First-principles data

YScInN3 (I4mm, no. 107) was studied in GGA-PBE, where its compression modulus equals 161 GPa.
Within GGA-PBE, the ordered MgTe0.25Se0.75(11-20) surface (R3m, no. 160) (10.8 Å thin film) is found to have a computed bandgap energy of 2.2 eV.
N substituting for O (site 4 of 4) in BaSrTi2O6 (Pm) (1 in 18) was studied in MACE-MPA-0 (machine-learned potential), where its substitution energy E_sub equals 4.8 eV.
The point defect Cd_In in a sheet of ordered In0.5Ga0.5Se (25% Cd-doped) was studied in PBE+D3(BJ) (remark: doubtful), where its work function φ equals 5.9 eV.
Within r²SCAN, the neutral point defect Mg_Ti in Mg2TiSiO6 (R3, no. 146) (simulation box of 40 atoms) is found to have a mean radial displacement of the defect's first coordination shell (positive outward) of 0.075 Å and a largest atomic shift in the host crystal of 0.101 Å.
Within WC, the point defect Mn_Fe in naquite (iron monosilicide) (25% Mn-doped) is found to have a total spin moment per cell of 0.999 μ_B and a max. atomic spin moment ms of 0.588 μ_B.
Within PET-OMat-S (machine-learned potential), the AlWCN(11-20) surface (P3m1, no. 156) (9.4 Å thin film) is found to have a specific surface energy of 1.6 J m-2.
Within GGA-PBEsol, TaWGe2Si2 (Cm, no. 8) is found to have an E_form of -0.3 eV/atom.
Within DFT-LDA, the neutral point defect F_i in PbFCl (Pmmn, no. 59) (in-plane strain: -2% biaxial, plane: (100), cell size: 24 atoms, μi = μi(pure element)) (remark: doubtful: it includes the strain energy of another functional's geometry) is found to have a formation energy E_f of -0.3 eV.
A neutral K interstitial in KNaTe (Pnma) (24-atom cell) was studied in GGA-PBE, where its largest atomic shift in the host crystal equals 0.789 Å.
A neutral Ti vacancy in HfZr2TiN4 (R3m) (32-atom cell, from the pure elements) was studied in r²SCAN, where its formation energy E_f equals 2.8 eV.
PbCaH4 (Pmn2_1, no. 31) was studied in GGA-PBEsol, where its density of states within about 0.4 eV of the Fermi energy equals 0.039 states/eV per atom.
Within MACE-MPA-0 (machine-learned potential), Sc2Al3In3O12 (R3) is found to have a Voigt–Reuss–Hill shear modulus of 82.25 GPa, a Young's modulus E in the Hill approximation of 212.9 GPa, a second-order elastic constant C11 of 316.6 GPa, a second-order elastic constant C12 of 148.5 GPa, a second-order elastic constant C13 of 97.67 GPa and a second-order elastic constant C33 of 254.4 GPa.
Within GGA-PBEsol, Pb2MoWO8 (I-4, no. 82) is found to have a volume of 15 Å³/atom.
the Na6ZnSn2(010) surface (C2/m, no. 12) (8.2 Å thin film) was studied in r²SCAN, where its density of states within about 0.2 eV of the Fermi energy equals 0.361 states/eV per atom.
NaSb (P2_1/c, no. 14) was studied in PET-MAD-S 1.6+D3(BJ) (machine-learned potential), where its E_form equals -0.4 eV/atom. When NaSb (P21/c) is measured, the formation enthalpy is -64 kJ/mol (298 K, thermochemical tables).